Simulation summary

| compound | symmetry | case | method | work function Φ [eV] | measured |
|---|---|---|---|---|---|
| TiSi | - | (100) surface slab, approximately 10 Å thick, with C on the outermost Si sites | WC | 2.34 | - |
| Ta2NbSi6 | C222 | (001) surface, 6.6 Å film | DFT (PBE) | 4.19 | - |
| Ca2N | R-3m | (11-20) surface, 8.9 Å film | DFT (LDA) | 2.53 | Ca2N (R-3m): work function = 3.5 eV (photoemission) |
| ZnPtAs2 | R3m | (11-20) surface, 8.0 Å film | DFT (PBEsol) | 4.65 | - |
| WMo2 | Fmmm | (001) surface, 20.2 Å film | DFT (PBE) | 4.50 | - |
| δ′-NbN | - | (10-10) face, film 5.2 angstroms in thickness | DFT (LDA) | 3.28 | NbN (phase not stated): work function = 3.92 eV |
| MoPt2-type VNi<sub>2</sub> | - | (001) face, film 11.3 angstroms in thickness | DFT (r2SCAN) | 4.94 | - |
| Au | - | (001) film, about 12 Å thick, with Ta for the outermost Au | DFT (r2SCAN) | 5.01 | - |
| PtFe<sub>3</sub> | - | (111) surface slab, around 8 Å in thickness | DFT (PBEsol) | 5.03 | - |
| tetragonal FeTe | P4/nmm | sheet, 1 layer | DFT (LDA) | 4.39 | FeTe (P4/nmm): work function = 4.43 eV (film, 10 layers, (001) face, UPS) |
| orthorhombic TiNbSi<sub>4</sub> | No. 38 | (010) face, film 3.5 angstroms in thickness | DFT (PBEsol) | 4.70 | - |
| NiAs-type ZrTe | No. 194 | (11-20) face, film 5.6 angstroms in thickness | DFT (PBE) | 3.70 | - |
| Al2Cu | - | (101) film, about 10 Å thick, with Ru for the outermost Cu | DFT (PBE) | 4.59 | - |
| monoclinic PdP<sub>2</sub> | No. 15 | (001) face, film 5.0 angstroms in thickness | DFT (PBE) | 5.03 | - |
| TaNbP2 | Imm2 | (100) surface, 10.0 Å film | DFT (r2SCAN) | 4.70 | - |
| hexagonal PbGe<sub>2</sub>C | No. 187 | (11-20) face, film 5.9 angstroms in thickness | DFT (PBE) | 4.05 | - |
| hexagonal ZrN | No. 194 | (10-10) face, film 8.2 angstroms in thickness | optB86b-vdW | 3.66 | ZrN (Fm-3m): work function = 3.9 eV |
| tetragonal Pb<sub>4</sub>SnSe<sub>5</sub> | No. 139 | (100) face, film 6.4 angstroms in thickness | DFT (PBEsol) | 4.07 | - |
| cubic Cu | No. 225 | (001) face, film 3.6 angstroms in thickness | DFT (PBEsol) | 4.78 | work function = 4.6 eV (single crystal, (001) face) |
| HfVSi | P4/nmm | (100) surface, 3.6 Å film | DFT (PBEsol) | 4.03 | - |
| hexagonal Au<sub>2</sub>AgSn | No. 187 | (11-20) face, film 6.3 angstroms in thickness | rev-vdW-DF2 | 4.70 | - |
| vulcanite CuTe | - | two-dimensional structure, 4L | DFT (r2SCAN) | 4.66 | - |
| Ta2Nb3WC6 | C2/m | (100) surface, 4.7 Å film | DFT (PBE) | 4.22 | - |
| alpha-Pt<sub>2</sub>Si | - | (101) face, film 9.9 angstroms in thickness | DFT (PBEsol) | 5.06 | Pt2Si (I4/mmm): work function = 5.6 eV (approximate mid-value of reported values) |